Computed values

Q: What does LMBJ give for KLiCdS2 (potassium lithium cadmium sulfide) in P2/c?
A: The theoretical smallest valence-to-conduction band gap at the same k-point is 3.710 eV.

Q: What does LDA give for Li2GaAlO4 (lithium gallium aluminum oxide) in I-4?
A: The Voigt–Reuss–Hill shear modulus is 50.88 GPa, the Hill-averaged Young's modulus is 131.5 GPa, the c11 is 133.2 GPa, the c12 is 77.59 GPa and the c13 is 96.44 GPa.

Q: What does MACE-MPA-0 (machine-learned potential) give for La6MnZnN2 (lanthanum manganese zinc nitride) in I4/mmm?
A: The Debye temperature from elastic constants is 217.4 K.

In the lab, unstrained AgAlO2 (R-3m) shows an optical gap of 3.6 eV (powder, diffuse reflectance).
Q: What does mTASK give for 3R-AgAlO2 (-0.75% (10-10) biaxial strain)?
A: The theoretical VBM–CBM gap is 2.3 eV.

Q: What does r2SCAN give for CuPS3 in P42/mnm (+1.2% uniaxial deformation along [001])?
A: The strain averaged over the two transverse directions is -0.636 %.

Task: estimate the r2SCAN result for PbGa2S2Se2 in Cccm (remark: without LO-TO splitting).
Answer: highest optical phonon frequency at Γ 379 cm^-1

Q: What does LDA give for CaMg2Sb2 in P-3m1?
A: The formation energy per atom is -0.8 eV atom⁻¹.

Q: What does PET-MAD-S 1.6 (machine-learned potential) give for Rb2KIrCl6 in I4/m (remark: without LO-TO splitting)?
A: The highest optical phonon frequency at Γ is 338 cm^-1.

Task: estimate the vdW-DF2 result for ZnInAlSeTe3 in P1.
Answer: lowest zone-center optical phonon frequency (negative if imaginary) 56.56 cm^-1

Task: estimate the HSE06 result for the Nb-V-Mo compound NbVMo2 in P4/mmm.
Answer: formation energy per atom -0.1 eV atom⁻¹

Q: What does PBEsol give for Sc2N (scandium nitride) in R-3m?
A: The Debye temperature from elastic constants is 534.1 K.

Task: estimate the WC result for Li2SnGeS4 in Cm.
Answer: theoretical VBM–CBM gap 1.8 eV

Task: estimate the r2SCAN result for the Nb-Cu compound NbCu2 in P6/mmm (using the NbAu2 cell parameters) (remark: doubtful).
Answer: ρab (phonon-limited, 300 K) 101.0 μΩ·cm, ρph(300 K) along c 23.67 μΩ·cm, electron-phonon coupling constant λ 0.383 and electron MFP at 300 K 4.634 nm

Task: estimate the PET-OMAD-S (machine-learned potential) result for Cu4As (copper arsenide) in I4/m (+2.4% uniaxial deformation along [110]) (remark: without LO-TO splitting).
Answer: highest optical phonon frequency at Γ 198 cm^-1

Task: estimate the HSE06 result for Sr2GaO4 (strontium gallium oxide) in I4/mmm.
Answer: bulk elastic modulus 116 GPa

Task: estimate the HSE06 result for Ga6PAs4Sb in P3m1.
Answer: formation energy per atom -0.4 eV atom⁻¹

Task: estimate the HSE06 result for ZrPS in P4/nmm (remark: doubtful: it includes the strain energy of another functional's geometry).
Answer: formation energy per atom -1.4 eV atom⁻¹

Task: estimate the r2SCAN result for Al3InSe4 (aluminum indium selenide) in Pm-3m (+0.8% uniaxial deformation along [110]).
Answer: lowest zone-center optical phonon frequency (negative if imaginary) 15.06 cm^-1

Q: What does PBEsol give for ZrSi2 (zirconium silicide) in Cmcm (-3% (001) biaxial strain)?
A: The lowest zone-center optical phonon frequency (negative if imaginary) is 162.8 cm^-1.

Q: What does HSE06 give for the Ta-Nb-Au compound TaNbAu3 in Cmcm?
A: The V/N is 17 Å^3/atom.

Task: estimate the HSE12 result for HgIn2Te2Se2 in P2.
Answer: V/N 33 Å^3/atom

Q: What does r2SCAN give for L12-ordered Au3Cu (-3% uniaxial deformation along [111])?
A: The lowest zone-center optical phonon frequency (negative if imaginary) is 74.23 cm^-1.

Q: What does PET-OMat-S+D3(BJ) (machine-learned potential) give for Sc4In3N7 (scandium indium nitride) in Immm?
A: The V/N is 12 Å^3/atom.

Task: estimate the vdW-DF3-opt1 result for the Mg-Pt-Ag compound Mg2PtAg in Fm-3m.
Answer: DOS within ~0.2 eV of EF 0.315 states/eV per atom and Fermi-surface average of vF 10.49 10⁵ m/s

Task: estimate the PBEsol result for Ti3ZnN (titanium zinc nitride) in Pm-3m.
Answer: V/N 13 Å^3/atom

Task: estimate the MS-B86bl result for InAl4NAs4 in Imm2.
Answer: formation energy per atom -0.4 eV atom⁻¹

Task: estimate the r2SCAN result for LiCuAl2O4 (lithium copper aluminum oxide) in R-3m ((1,1) superlattice).
Answer: conduction-band effective mass 0.57 m₀

Task: estimate the MACE-MPA-0 (machine-learned potential) result for the La-Y-Co compound La3YCo4 in Imm2.
Answer: formation energy per atom -0.1 eV atom⁻¹

Q: What does PET-OMAD-S (machine-learned potential) give for In3AlAs4 (indium aluminum arsenide) in P3m1 (+1.5% biaxial strain parallel to (0001), zero out-of-plane strain)?
A: The lowest zone-center optical phonon frequency (negative if imaginary) is 36.71 cm^-1.

Q: What does LDA give for Ti2RuSi2 in C2/m?
A: The DOS within ~0.4 eV of EF is 0.734 states/eV per atom.

Q: What does r2SCAN give for NbPtSi (niobium platinum silicide) in P4/nmm?
A: The formation energy per atom is -0.7 eV atom⁻¹.

Task: estimate the r2SCAN result for Ba2SrMgS4 in Cmmm (remark: doubtful).
Answer: conduction-band effective mass 0.47 m₀